Calculated properties

Within GGA-PBE, PbSi7C8 [P3m1] is found to have a volume of 11.4 Å³ per atom.
the mercury indium gallium telluride HgInGaTe4 [Aem2] was studied in PET-MAD-S 1.6+D3(BJ) (machine-learned potential), where its E_f equals -0.38 eV/atom.
BaSrNiWO6 [F-43m] (under uniaxial strain of -1.6% in the [001] direction) was studied in GGA-PBEsol, where its magnetic moment per atom equals 0.20 μB/atom.
Within GGA-PBEsol, TaNb3Co12 [Pmm2] is found to have a volume of 11.6 Å³ per atom.
Experimentally, FeSb2O4 (P42/mbc) has a volume of 15.60 Å³/atom (diffraction). FeSb2O4 [P42/mbc] was studied in GGA-PBE, where its volume equals 16.0 Å³ per atom.
GeSiC2 [P-6m2] was studied in GW (G0W0@PBE), where its calculated minimum direct band gap equals 2.219 eV.
beta-tin Si was studied in RPBE, where its lowest q = 0 optical phonon frequency ν_opt (minus sign if imaginary) equals 132.2 cm-1.
Within PET-OMat-S+D3(BJ) (machine-learned potential), MoSeTe [P-6m2] (+2% equibiaxial strain in (0001), other strain components zero) is found to have a strain energy of 9.911 meV per atom and an average of the two in-plane principal stresses (tension taken as positive) of 3.537 GPa.
As measured, BiAlO3 (perovskite, R3c) at ambient pressure has a density of 8.201 g/cm³ (from unit-cell volume). Within GGA-PBEsol, cubic perovskite BiAlO3 [Pm-3m] (P = 2 GPa) is found to have a lattice parameter a of 3.742 angstrom, a volumetric mass density of 8.999 g/cm³, an average nearest-neighbor distance of 2.026 angstrom, a minimum first-shell coordination distance d_min of Bi of 2.646 angstrom, a longest Bi–X distance (X = first-shell neighbor) of 2.646 angstrom and a volume strain εV of -0.949 %.
SiO2 [Pna2_1] (under uniaxial strain of +0.8% in the [001] direction) was studied in non-SCC DFTB (tight binding), where its lowest q = 0 optical phonon frequency ν_opt (minus sign if imaginary) equals 93.31 cm-1.
Within PET-OMat-S+D3(BJ) (machine-learned potential), InSbSe2Te [R3m] is found to have a bulk modulus of 38 GPa.
Within PET-OMat-S (machine-learned potential), Li2CuSn intermetallic [F-43m] (lattice fixed to that of Li2AuSn) (remark: without LO-TO splitting) is found to have a highest phonon wavenumber at q = 0 (without LO–TO splitting) of 320 cm-1.